Computed values

Measurements on AlAs (F-43m) find a = 5.656 Å (zinc blende).
Task: estimate the rev-vdW-DF2 result for aluminium arsenide.
Answer: cell length a 5.703 Å

Q: What does LDA give for GaCl3 (space group C2/m)?
A: The cell length a is 11.783 Å, the b-axis length is 6.525 Å, the unit-cell edge length c is 6.750 Å and the lattice angle β is 125.87 deg.

Measurements on CuAlO2 (R-3m) find a = 2.861, c = 16.974 Å (powder X-ray diffraction).
Task: estimate the RPBE result for delafossite CuAlO2 (space group R-3m).
Answer: cell length a 2.910 Å and unit-cell edge length c 17.247 Å

Measurements on KCN (Pmmn) find a = 4.187 Å (45 K, time-of-flight neutron powder diffraction, on the paper's own axes).
Q: What does MS2 give for antiferroelectric potassium cyanide?
A: The cell length a is 4.210 Å, the b-axis length is 6.097 Å and the unit-cell edge length c is 5.293 Å.

Experimentally, Cu2O(SO4) (C2/m) has a = 9.355, b = 6.312, c = 7.628 Å (monoclinic dolerophanite, C2/m setting, x-ray diffraction, on the paper's own axes).
Task: estimate the HSEsol result for dolerophanite (copper(II) oxysulfate).
Answer: cell length a 9.321 Å, b-axis length 6.264 Å, unit-cell edge length c 7.653 Å and lattice angle β 122.85 deg

As measured, InNbO4 (P2/c) has a = 4.843, b = 5.771, c = 5.149 Å (powder X-ray diffraction at ambient conditions, on the paper's own axes).
Task: estimate the BLYP result for monoclinic indium orthoniobate.
Answer: cell length a 4.930 Å, b-axis length 5.946 Å, unit-cell edge length c 5.259 Å and lattice angle β 91.04 deg

Measurements on LiYF4 (I41/a) find a = 5.17, c = 10.74 Å (single crystal).
Task: estimate the revPBE result for LiYF4 (space group I41/a).
Answer: cell length a 5.303 Å and unit-cell edge length c 10.934 Å

As measured, CuGaS2 (I-42d) has a = 5.36, c = 10.49 Å (tetragonal).
Task: estimate the BEEF-vdW result for chalcopyrite CuGaS2 (space group I-42d).
Answer: cell length a 5.417 Å and unit-cell edge length c 10.685 Å

Experimentally, Bi6Cu3S10I (Pnma) has a = 17.476, b = 4.008, c = 27.391 Å (296 K, diffraction, on the paper's own axes).
Q: What does vdW-DF2 give for Bi6Cu3S10I (space group Pnma) (remark: it relaxed far from the starting structure)?
A: The cell length a is 19.163 Å, the b-axis length is 4.245 Å and the unit-cell edge length c is 27.661 Å.

In experiments on BaZrS3 (Pnma), a = 7.064, b = 9.984, c = 7.022 Å (powder X-ray diffraction, on the paper's own axes).
Q: What does rVV10 give for GdFeO3-type barium zirconium trisulfide?
A: The cell length a is 7.169 Å, the b-axis length is 10.069 Å and the unit-cell edge length c is 7.058 Å.

In experiments on K2Se (Fm-3m), a = 7.676 Å (diffraction).
Task: estimate the r2SCAN+rVV10 result for antifluorite dipotassium selenide.
Answer: cell length a 7.628 Å

When Mg3Al2Si3O12 (Ia-3d) is measured, a = 11.459 Å (garnet, 298 K, X-ray diffraction).
Task: estimate the r2SCAN result for Mg3Al2Si3O12 (space group Ia-3d).
Answer: cell length a 11.444 Å

Measurements on MgBr2 (P-3m1) find a = 3.839 Å (CdI2 type).
Task: estimate the vdW-DF2 result for MgBr2 (space group P-3m1).
Answer: cell length a 3.954 Å and unit-cell edge length c 6.388 Å

Q: What does PBE give for tremolite (Ca2Mg5Si8O22(OH)2)?
A: The cell length a is 10.009 Å, the b-axis length is 18.238 Å, the unit-cell edge length c is 5.342 Å and the lattice angle β is 104.30 deg.

In the lab, KCuF3 (I4/mcm) shows a = 5.857, c = 7.849 Å.
Q: What does MS2 give for perovskite KCuF3 (space group I4/mcm)?
A: The cell length a is 5.885 Å and the unit-cell edge length c is 7.820 Å.

Q: What does r2SCANh give for K2Mn(SO4)2·2H2O (space group P-1)?
A: The cell length a is 6.532 Å, the b-axis length is 7.307 Å, the unit-cell edge length c is 10.666 Å, the interaxial angle alpha is 72.78 deg, the lattice angle β is 74.04 deg and the angle between the a and b axes is 69.78 deg.